Calculated properties

HSE06 run on Cs2LiLuBr6 (Fm-3m, no. 225) finished: calculated bandgap energy = 5.63 eV
LDA run on LuPt2B (P6_222, no. 180) finished: 1/α at 30.4 nm (TDDFT) = 10.3 nm, 1/α at 58.4 nm (TDDFT) = 8.3 nm, reflectance at a wavelength of 30.4 nm from time-dependent density functional theory = 2.77 %, reflectance at a wavelength of 58.4 nm from time-dependent density functional theory = 10.0 %
r2SCAN run on BaZnPF (P4/nmm, no. 129) finished: average volume per atom = 20.4 Å³ per atom [measured: volume = 20.42 Å³/atom (293 K, diffraction)]
HSE06 run on CaPb3Br8 (Pm-3m, no. 221) finished: calculated bandgap energy = 3.56 eV
r2SCAN run on Sc5Zr3In4N4 (P3m1) finished: enthalpy of formation = -1.31 eV per atom
r2SCAN run on TlLaMo2O8 (P4/nnc, no. 126) finished: average volume per atom = 16.2 Å³ per atom
rev-vdW-DF2 run on CaI2 (P-3m1) finished: calculated density = 4.08 g cm⁻³, energy relative to competing phases = -652 meV atom⁻¹ [measured: density = 3.96 g/cm³ (hexagonal)]
rev-vdW-DF2 run on TiMoS5 (Pmn2_1, no. 31) finished: calculated bandgap energy = 0.19 eV
r2SCAN run on Li4UO5 (I4/m) finished: calculated density = 5.78 g cm⁻³, energy relative to competing phases = -21 meV atom⁻¹, cohesive energy per atom = 5.31 eV per atom
the Bethe-Salpeter equation (on r2SCAN's bands) run on K2Zr3O7 (P21/m), gap: G0W0 finished: lowest singlet exciton binding energy from the Bethe–Salpeter equation = 1.431 eV, first bright exciton energy above S_1 = 232 meV, splitting between the lowest singlet and the first non-dark singlet = 232 meV, total oscillator strength per unit volume of the lowest-energy bright exciton = 0.13 per nm³, polarization-maximized oscillator strength of the lowest bright excitonic transition = 0.4 per nm³
r2SCAN run on YAgS2 (R-3m, no. 166) finished: enthalpy of formation = -1.53 eV per atom
r2SCAN run on YCdSi (I4/mmm, no. 139) finished: ρ(300 K) for 8 nm × 8 nm wire from r2SCAN = 34.9 micro-ohm cm
DD-r2SCANH with spin-orbit coupling run on Na2TeO3 (P21/c) finished: excess of the smallest direct bandgap over the fundamental bandgap at the DD-r2SCANH level = 0.05 eV
r2SCAN run on FeInN2 (Pna2_1, no. 33) finished: largest atomic magnetic moment = 3.40 μB, magnetization = 0.00 T, FM stabilisation energy against the most favourable competing order = -513 meV per magnetic atom
HSE06+D3 run on Sr2Pb2TeBr6 (Imm2, no. 44) finished: net spin moment = 0.00 μB/atom
r2SCAN+rVV10, for the best-conducting or the mean polarisation run on eta-Cu2In (P63/mmc) finished: lowest plasmon energy for the electric field along the most conductive direction or averaged over directions = 12.75 eV